formula, symmetry, case, method, remark, result, measured
CaBe2As2, "P-3m1, no. 164", -, the RPA on formation and cohesion (on PBEsol's orbitals), from grey As, ACFDT-RPA formation energy -0.73 eV atom⁻¹, -
Cs2Li3Mn3O8, "F222, no. 22", -, r2SCAN+U, -, calculated E_g (direct) 0.87 eV, -
sodium aurate (NaAuO2), "Cmcm, no. 63", -, r2SCAN, -, enthalpy of formation -0.9 eV atom⁻¹, -
LaMnSbO, "P4/nmm, no. 129", -, r2SCAN+U, -, mass density 6.22 g/cc, -
RhF7, "Imm2, no. 44", -, r2SCAN, -, maximum local magnetic moment 0.85 μ_B; net magnetization 0.00 T; ferromagnetic stabilization energy relative to the lowest competing magnetic order -7 meV per magnetic atom, -
GdTe2, Pbcm, -, r2SCAN, -, enthalpy of formation -1.4 eV atom⁻¹, -
CsLuO2, "P3121, no. 152", -, r2SCAN, -, mass density 6.19 g/cc; E_hull (compound itself excluded from the hull) 88 meV atom⁻¹; cohesive energy E_c 5.45 eV atom⁻¹, CsLuO2 (phase not stated): density 7.8 g/cm³
Mn3Al2O8, P-1, -, r2SCAN, -, enthalpy of formation -2.5 eV atom⁻¹, -
cubic elpasolite Cs2KYF6, -, -, DD-r2SCANH with spin-orbit coupling, -, calculated band gap 12.2 eV, -
LuBi2O4Cl, "P4/mmm, no. 123", -, PBE, -, total magnetic moment per atom 0.0 Bohr magnetons per atom, -
CoMn2O4, Cm, -, r2SCAN+U+rVV10, -, maximum local magnetic moment 3.94 μ_B; net magnetization 0.78 T; ferromagnetic stabilization energy relative to the lowest competing magnetic order -38 meV per magnetic atom, CoMn2O4 (spinel): saturation moment per atom 0.014 μB (4 K)
Ca7UP2, "R-3m, no. 166", -, r2SCAN, -, cell volume per atom 36 Å^3/atom, -
Zr3Fe3BeGe2, "P-62m, no. 189", -, PBE, -, enthalpy of formation -0.5 eV atom⁻¹, -
FrSb3F10, C2/m, -, r2SCAN+rVV10, -, calculated E_g (direct) 2.45 eV, -
Cr2O2(CO3), "C2/c, no. 15", -, r2SCAN, -, enthalpy of formation -2.0 eV atom⁻¹, -
TiCoBe2, "F-43m, no. 216", treated as non-magnetic, r2SCAN, -, mass density 4.92 g/cc; cohesive energy E_c 4.42 eV atom⁻¹; DOS at the Fermi level 1.02 per eV per atom, -
NaErS2, "R-3m, no. 166", -, r2SCAN, 4f moments left out, total magnetic moment per atom 0.0 Bohr magnetons per atom, -
TlPaF6, P63/mmc, -, r2SCAN, -, calculated band gap 3.6 eV, -
BaLaNiRuO6, "I-4, no. 82", -, r2SCAN, -, total magnetic moment per atom 0.0 Bohr magnetons per atom, -
SrMn2Sb2, "P-3m1, no. 164", -, PBE, -, cell volume per atom 28 Å^3/atom, -
CuCdPd2O4, P42/mmc, "double counting: following, kelvin: 600", PBEsol+DMFT at 600 K, -, magnetic-ion PDOS normalized to the total DOS at the poorer DMFT gap edge (0 when the gap is absent or determined by a wide band) 4 %, -
ScUHf2N4, "R3m, no. 160", -, r2SCAN, -, cell volume per atom 12 Å^3/atom, -
CoFe2Se4, "Cmcm, no. 63", -, r2SCAN, -, calculated band gap 0.7 eV, -
lithium beryllium silicate (Li2BeSiO4), "I-4, no. 82", -, r2SCAN, -, mass density 2.71 g/cc; E_hull (compound itself excluded from the hull) 18 meV atom⁻¹; cohesive energy E_c 5.67 eV atom⁻¹, "Li2BeSiO4 (liberite, Pc): density 2.688 g/cm³"
Sr2SeBr2, "P-3m1, no. 164", -, r2SCAN+rVV10, -, mass density 4.08 g/cc; E_hull (compound itself excluded from the hull) 38 meV atom⁻¹; cohesive energy E_c 4.28 eV atom⁻¹, -
PbMn2ZrO6, Pmc21, transition: Curie, PBE, -, energy of the disordered local moment (DLM) state above the ordered state 54 meV per spin; fraction of the local moment magnitude retained in the spin-disordered state 95 %; P(spin-disordered) − P(spin-ordered) -1.4 GPa, -
Ti3Co5B2, P4/mbm, -, r2SCAN, -, total magnetic moment per atom 0.0 Bohr magnetons per atom, -
LaLuO2F2, "P2/c, no. 13", -, PBEsol, -, enthalpy of formation -3.9 eV atom⁻¹, -
CsInBiSb, Cmme, -, r2SCAN+rVV10, -, calculated band gap 0.5 eV, -
boron trioxide (B2O3), "P21, no. 4", -, r2SCAN+rVV10, -, bulk modulus K 75 GPa, "B2O3 (Cmc21): bulk modulus 169 GPa (powder, synchrotron X-ray diffraction in a diamond anvil cell)"
AlCrVO7, "P1, no. 1", -, r2SCAN+U, -, calculated E_g (direct) 2.22 eV, -
double perovskite Sr2CoTeO6, -, -, r2SCAN+U, -, mass density 6.02 g/cc; E_hull (compound itself excluded from the hull) -46 meV atom⁻¹, -